Computed values

Crystal	Symmetry	Case	Method	Remark	Result	observed
tetragonal Mo2B	I4/mcm	+2% biaxial strain in the (001) plane	r2SCAN	-	lattice constant a 5.656 Å; lattice constant c 4.676 Å; density 9.000 g/cm³; mean distance to the nearest neighbour 2.382 Å; shortest distance from Mo to its first shell of neighbours 2.404 Å; longest distance from Mo to its first shell of neighbours 3.025 Å	unstrained Mo2B (I4/mcm): a = 5.543, c = 4.735 Å (experimental value quoted from Kiessling); unstrained Mo2B (tetragonal, I4/mcm): density = 9.26 g/cm³
HfZr2TiO8	Pmm2	-	PBE	-	hole mass (harmonic mean over directions) 1.502 m_e	-
Sb<sub>2</sub>IrCoO<sub>6</sub>	P4mm	-	rev-vdW-DF2	-	density 7.784 g/cm³; mean distance to the nearest neighbour 2.026 Å; lattice constant a 3.824 Å; lattice constant c 8.619 Å; mean distance from the Sb site to its 4 nearest neighbours 2.299 Å	-
Sr<sub>4</sub>MgCr<sub>3</sub>O<sub>10</sub>	I-4m2	-	PBEsol	-	density 5.069 g/cm³; mean distance to the nearest neighbour 2.070 Å; lattice constant a 3.761 Å; lattice constant c 32.00 Å; mean distance from the Cr site to its first shell of neighbours 1.901 Å	-
Nb<sub>2</sub>O<sub>5</sub> (niobium(V) oxide)	P2/m	-	PBE	doubtful: it includes the strain energy of another functional's geometry	energy relative to the I4/mmm structure -80.83 meV/atom	-
AlB2-type yttrium diboride	-	-	r2SCAN	-	lowest optical phonon at the zone centre (negative if imaginary) 351.4 cm⁻¹	-
BaGa<sub>2</sub>ZrO<sub>6</sub>	P4/mmm	same cell size and shape as BaAl<sub>2</sub>ZrO<sub>6</sub>	PBEsol	-	hole mass (harmonic mean over directions) 1.041 m_e	-
B2 TiZn	Pm-3m	+0.8% biaxial strain in the (001) plane	PBEsol	without LO-TO splitting	top optical phonon 230 cm⁻¹	-
GaAlNSb	Pmm2	-	PBEsol	-	energy of formation -0.17 eV per atom	-
FeCoB	Ima2	+1.5% biaxial strain in the (001) plane, other dimensions held	LDA	-	mean distance to the nearest neighbour 2.103 Å; shortest distance from Co to its first shell of neighbours 2.102 Å; longest distance from Co to its first shell of neighbours 2.656 Å	-
Cd<sub>2</sub>Mg<sub>2</sub>S<sub>3</sub>Se	Cm	-	PBEsol	-	energy of formation -0.97 eV per atom	-
Mo3ReSe8	#25	-	r2SCAN+rVV10	-	volume 20.6 Å³ per atom	-
Co<sub>5</sub>N<sub>8</sub>	F-43m	same cell size and shape as Co<sub>5</sub>O<sub>8</sub>	optB88-vdW	-	net moment 0.08 μB per atom	-
sinoite (disilicon dinitride oxide)	-	+2% axial strain along [100] at fixed cross-section	PET-OMat-S (machine-learned potential)	-	energy relative to the unstrained cell 4.520 meV/atom; uniaxial stress, positive in tension 6.073 GPa	-
Nb<sub>2</sub>MoSi<sub>6</sub>	C222	biaxially strained by -2.25% in the (001) plane	r2SCAN	-	volume 13.6 Å³ per atom	-
rock-salt InAs	Fm-3m	-	PBEsol	-	elastic constant C44 17.81 GPa; Poisson's ratio (Hill average) 0.317; longitudinal speed of sound in a polycrystal 4.026 km/s; transverse speed of sound in a polycrystal 2.085 km/s; elastic Debye temperature 246.0 K	InAs (F-43m): Poisson's ratio = 0.3, longitudinal speed of sound = 4.28 km/s, transverse speed of sound = 2.35 km/s; InAs (zinc blende, F-43m): Debye temperature = 247 K
ErP2	P6/mmm	-	MACE-MPA-0 (machine-learned potential)	without LO-TO splitting	top optical phonon 205 cm⁻¹	-
CdSnO<sub>2</sub>	P4mm	-	vdW-DF-cx	doubtful: it relaxed to a cell whose proportions differ from the given one's by over 8%	elastic constant C11 49.66 GPa; elastic constant C12 80.56 GPa; elastic constant C13 24.46 GPa; elastic constant C33 29.36 GPa; elastic constant C44 -4.18 GPa	-
LaBiGa<sub>2</sub>O<sub>6</sub>	R32	-	MACE-MPA-0 (machine-learned potential)	-	energy of formation -2.21 eV per atom	-
HfSSe	P3m1	biaxially strained by +3% in the (0001) plane	rev-vdW-DF2	-	volume 24.6 Å³ per atom	-
MgCdSSe	Pmm2	-3% biaxial strain in the (001) plane	GW (G0W0 from PBE)	-	computed band gap 2.75 eV	-
ZrTi<sub>2</sub>	P6/mmm	biaxially strained by +0.5% in the (0001) plane	SevenNet-0 (machine-learned potential)	-	energy relative to the unstrained cell 0.168 meV/atom; mean in-plane stress, positive in tension 0.275 GPa	-
Pb2TiRuO6	P4/mmm	-	r2SCAN	-	density of states within about 0.2 eV of the Fermi level 0.136 states/eV per atom	-
BiNbS2Se2	-	sheet	PBE	-	ionization potential 5.70 eV	-
O3-sodium cobalt oxide	-	+1% [1-100] uniaxial strain	PBEsol	doubtful	static permittivity 11.1	-
HfPtSe<sub>4</sub>	P2/m	-	PBE+rVV10L	doubtful: the gap is so narrow that the bands may be crossed or inverted	computed band gap 0.03 eV	-
rock-salt HfN	Fm-3m	-	PBEsol	-	bulk modulus 292 GPa	bulk modulus = 306 GPa (rock salt)
ZrSe	P6<sub>3</sub>/mmc	-	PBEsol	without LO-TO splitting	top optical phonon 229 cm⁻¹	-
L12 PdCu<sub>3</sub>	-	-	CHGNet 0.3.0 (machine-learned potential)	-	volume 12.8 Å³ per atom	volume = 12.56 Å³/atom (diffraction)
Nb<sub>4</sub>AsP<sub>3</sub>	C2	-	r2SCAN	doubtful: it includes the strain energy of another functional's geometry	energy of formation -1.01 eV per atom	-
Ga2AlP2As	P3m1	+1% uniaxial strain along [1-100]	GFN1-xTB (tight binding)	-	volume 22.4 Å³ per atom	-
CaNb<sub>2</sub>O<sub>6</sub> (calcium metaniobate)	P4<sub>2</sub>/mnm	-3.6% (001) biaxial strain, out-of-plane dimension fixed	r2SCAN	-	mean distance to the nearest neighbour 1.967 Å; shortest distance from Nb to its first shell of neighbours 1.937 Å; longest distance from Nb to its first shell of neighbours 1.982 Å	-